| compound | space group | case | functional | remark | result | measured |
|---|---|---|---|---|---|---|
| NbPd<sub>4</sub> | I4/m, tetragonal | (100) facet, thickness t = 12.5 Å | DFT-HSE06 | doubtful: it includes the strain energy of another functional's geometry | specific surface energy 1.92 J m-2 | - |
| FeCoAl<sub>2</sub> | P4/mmm, tetragonal | neutral aluminum vacancy, +2.25% biaxial (001) strain, 32-atom supercell, elemental reference states | DFT-PBEsol | - | formation enthalpy 3.58 eV | - |
| HfTi<sub>7</sub>N<sub>4</sub> | Imm2, orthorhombic | (010) facet, thickness t = 3.5 Å | DFT-PBEsol | - | electron work function 3.78 eV | - |
| Co<sub>2</sub>ZnAl<sub>3</sub> | P4/mmm, tetragonal | (101) facet, thickness t = 5.5 Å | DFT (LDA) | - | N(E) within ~0.2 eV of E<sub>F</sub> 0.795 states/eV per atom; maximum spin magnetic moment on a single atom 0.000 μ_B | - |
| KNaTlPO<sub>4</sub> | I-4, tetragonal | - | PBEsol+D3(BJ) | - | theoretical E<sub>g</sub> 3.32 eV | - |
| SrAu<sub>3</sub>Ge | C2/m, monoclinic | - | vdW-DF3-opt1 | doubtful: the average over energy may be far from the value at the Fermi level itself, and can even change the other way | N(E) within ~0.4 eV of E<sub>F</sub> 0.376 states/eV per atom | - |
| K2NbRuO6 | Fm-3m | neutral H interstitial, 40-atom cell | HISS | - | N(E) within ~0.4 eV of E<sub>F</sub> 0.188 states/eV per atom | - |
| Cr4NiGaS8 | I-4m2 | Bi substituting for S (next to 3 Cr and 1 Ni), 1 in 16 | DFT-PBEsol | - | a-axis length 6.921 angstrom; lattice parameter c 9.810 angstrom; average of the 4 shortest interatomic distances from the doping site 2.608 angstrom; change in average atomic volume 2.241 % | - |
| Sr<sub>4</sub>IrRuO<sub>8</sub> | Cmmm, orthorhombic | - | MS-B86bl | doubtful: it includes the strain energy of another functional's geometry | ΔH<sub>f</sub> -1.89 eV atom⁻¹ | - |
| Fe6Co | R-3 | (11-20) surface, 15.7 Å film | DFT-PBEsol | - | specific surface energy 3.14 J m-2 | - |
| GaBiTe<sub>2</sub> | R-3m, rhombohedral | (10-10) facet, thickness t = 6.3 Å | HISS | - | theoretical E<sub>g</sub> 0.00 eV | - |
| RuRh<sub>2</sub>Pt | I-4m2, tetragonal | neutral platinum antisite on the rhodium site (site 1 of 2), supercell size: 32 atoms | SOGGA | - | N(E) within ~0.4 eV of E<sub>F</sub> 1.243 states/eV per atom | - |
| Ti<sub>2</sub>Nb<sub>3</sub>CN<sub>4</sub> | P-6m2, hexagonal | neutral carbon interstitial, 40-atom cell, μ<sub>i</sub> = μ<sub>i</sub>(pure element) | BLYP | doubtful: it includes the strain energy of another functional's geometry | formation enthalpy 0.02 eV | - |
| Cr3Ir | Pm-3n | In substituting for Ir, 1 in 8 | rMS-RPBEl | - | substitution energy E<sub>sub</sub> 2.00 eV | - |
| Mg<sub>3</sub>Y<sub>3</sub>CuZnAl | P-6, hexagonal | substitutional lanthanum impurity at the yttrium site, on 1 of 9 sublattice sites | DFT-PBEsol | - | substitution energy E<sub>sub</sub> 0.31 eV | - |
| Fe<sub>7</sub>Co | I4/mmm, tetragonal | substitutional nickel impurity at the iron site (site 1 of 3), on 1 of 28 sublattice sites | DFT-r2SCAN | - | N(E) within ~0.4 eV of E<sub>F</sub> 0.516 states/eV per atom; spin polarization ratio near the Fermi energy -39.92 %; M<sub>tot</sub> per cell 78.25 μ_B; maximum spin magnetic moment on a single atom 2.761 μ_B | - |
| NbTi<sub>2</sub>C<sub>3</sub> | P-3m1, trigonal | (10-10) facet, thickness t = 10.7 Å | r²SCAN+SOC | - | electron work function 4.05 eV | - |
| CaPtAl | Pbcm, orthorhombic | neutral platinum antisite on the aluminum site, 24-atom cell, μ<sub>i</sub> = μ<sub>i</sub>(pure element) | r²SCAN+SOC | - | formation enthalpy 0.44 eV | - |
| NpTe | Fm-3m, cubic | (110) facet, thickness t = 12.9 Å | DFT-r2SCAN | doubtful | N(E) within ~0.2 eV of E<sub>F</sub> 0.836 states/eV per atom; spin polarization ratio near the Fermi energy 48.41 % | - |
| TiSnS<sub>4</sub> | P-3m1, trigonal | neutral sulfur vacancy (site 4 of 4), 36-atom cell, μ<sub>i</sub> = μ<sub>i</sub>(pure element) | r²SCAN+D3(BJ) | - | formation enthalpy 1.98 eV | - |
| Pt2Cu | - | (001) film, about 11 Å thick, with Ni for the outermost Pt | r²SCAN+SOC | - | magnetization M 0.30 μ_B/atom | - |
| TaW<sub>3</sub>S<sub>4</sub>Se<sub>4</sub> | Imm2, orthorhombic | neutral tantalum interstitial, supercell size: 24 atoms | DFT (LDA) | - | N(E) within ~0.4 eV of E<sub>F</sub> 0.288 states/eV per atom | - |
| Sc<sub>6</sub>BSe<sub>5</sub> | C2/m, monoclinic | neutral selenium vacancy (site 1 of 3), 36-atom cell, μ<sub>i</sub> = μ<sub>i</sub>(pure element) | PET-OMat-S (machine-learned potential) | - | formation enthalpy 3.91 eV | - |
| ZrAuGa | F-43m | - | DFT-PBEsol | - | lowest q = 0 optical phonon frequency ν<sub>opt</sub> (minus sign if imaginary) 166.4 cm^-1 | - |
| SrMgZn<sub>2</sub>Ge<sub>2</sub> | P-3m1, trigonal | (11-20) facet, thickness t = 4.3 Å | r²SCAN+SOC | - | N(E) within ~0.2 eV of E<sub>F</sub> 0.146 states/eV per atom | - |
| Zr<sub>4</sub>NbPd<sub>3</sub> | P4/mmm, tetragonal | (110) facet, thickness t = 9.6 Å | DFT-r2SCAN | - | N(E) within ~0.2 eV of E<sub>F</sub> 1.173 states/eV per atom | - |
| Mg<sub>2</sub>ScGe | P4/mmm, tetragonal | neutral magnesium antisite on the germanium site, supercell size: 32 atoms | DFT (LDA) | - | N(E) within ~0.4 eV of E<sub>F</sub> 0.401 states/eV per atom | - |
| Be<sub>2</sub>SnPbPAs<sub>3</sub> | P1, triclinic | - | MACE-MPA-0 (machine-learned potential) | - | ΔH<sub>f</sub> -0.11 eV atom⁻¹ | - |
| Mg<sub>2</sub>Rh<sub>2</sub>Si | P4/mbm, tetragonal | - | OFR2 | - | N(E) within ~0.4 eV of E<sub>F</sub> 0.406 states/eV per atom | - |
| Sc<sub>3</sub>Se | Pnma, orthorhombic | substitutional lanthanum impurity at the scandium site (14-fold site), on 1 of 24 sublattice sites | DFT-PBEsol | - | N(E) within ~0.4 eV of E<sub>F</sub> 1.085 states/eV per atom | - |
| NiAs-type NbS | P6<sub>3</sub>/mmc, hexagonal | - | DFT-r2SCAN | - | cell volume per atom 15.6 Å^3/atom | volume 15.42 Å³/atom (diffraction) |
| BaInSnH | P3m1, trigonal | substitutional gallium impurity at the indium site, x_Ga = 25% | DFT-HSE06 | - | theoretical maximum gap around the Fermi energy 0.695 eV; theoretical HOMO-LUMO gap 0.695 eV | - |